Simulation summary

| compound | space group | observed | theory | result |
|---|---|---|---|---|
| Zn2NCl | P-4m2, No. 115 | Zn2NCl (Pna21): band gap 3.21 eV | HSE | computed energy gap 2.26 eV |
| intermetallic LuCuAl | P-62m, No. 189 | - | r²SCAN | average volume per atom 17.9 Å³/atom |
| sodium niobium oxide Na3NbO4 | P2/c, No. 13 | - | r²SCAN | computed Eg^dir 4.50 eV |
| Cs2SrSn4 | Cmcm | - | GGA-PBE | computed energy gap 0.78 eV |
| Hf3TaO7N | P1, No. 1 | - | r²SCAN | average volume per atom 11.4 Å³/atom |
| cesium magnesium phosphide CsMg4P3 | P4/mmm, No. 123 | - | DD-r²SCANH with spin-orbit coupling | computed energy gap 2.50 eV |
| alpha-W2C | P-3m1, No. 164 | density 17.2 g/cm³ (Mo2C type, pycnometer); W2C (hexagonal): cohesive energy 8.44 eV per atom (atomization energy from thermochemical data at 298 K) | r²SCAN | mass density 16.82 g/cc; E_hull (compound itself excluded from the hull) 184 meV atom⁻¹; cohesive energy 7.78 eV atom⁻¹; DOS at EF 0.45 per eV per atom |
| Zr2CS | P-6m2, No. 187 | Zr2CS (P63/mmc): volume 15.12 Å³/atom (diffraction) | r²SCAN | average volume per atom 15.5 Å³/atom |
| RbLuTiO4 | P4/nmm | - | HSE | computed Eg^dir 3.75 eV; mass density 6.24 g/cc; E_hull (compound itself excluded from the hull) 40 meV atom⁻¹ |
| lithium vanadium sulfide Li3VS4 | P-43m, No. 215 | - | GGA-PBE | ΔEf -1.14 eV atom⁻¹ |
| silver selenide Ag2Se | I4_132, No. 214 | Ag2Se (orthorhombic, P212121): band gap 0.15 eV | GGA-PBE | computed energy gap 1.70 eV |
| beryllium aluminum carbide Be11Al2C7 | R3m, No. 160 | - | r²SCAN | average volume per atom 7.6 Å³/atom |
| NbBS | P-3m1, No. 164 | - | r²SCAN+rVV10 | monolayer ionization potential 5.81 eV; vacuum level difference across the freestanding monolayer 0.00 eV; computed bandgap difference ΔEg (isolated layer minus bulk crystal) 0.00 eV; net magnetic moment per unit area of a freestanding monolayer 0 μB per nm²; layer exfoliation energy 24.0 meV/Å^2 |
| MgAgSb | P4/mmm | - | PET-MAD, harmonic (on a structure that the potential relaxed and DFT didn't) | minimum optical mode frequency at Γ from a machine-learning force field (MLFF, imaginary modes negative) 26 cm⁻¹; highest Γ-point phonon frequency without LO-TO splitting (machine-learning potential) 240 cm⁻¹; lowest phonon frequency at cell-doubling wavevectors from a machine-learning potential (negative if imaginary) 17 cm⁻¹; largest imaginary phonon frequency from a machine-learning potential (given as negative, 0 if none) 0 cm⁻¹; highest phonon frequency from a machine-learned interatomic potential 240 cm⁻¹; average phonon frequency from a machine-learning interatomic potential 110 cm⁻¹ |
| strontium beryllium phosphide Sr2BeP2 | Cmc2_1, No. 36 | - | HSE | computed energy gap 0.26 eV |
| actinium nitride AcN | Fm-3m, No. 225 | - | GGA-PBE | magnetization M 0.00 μ_B/atom |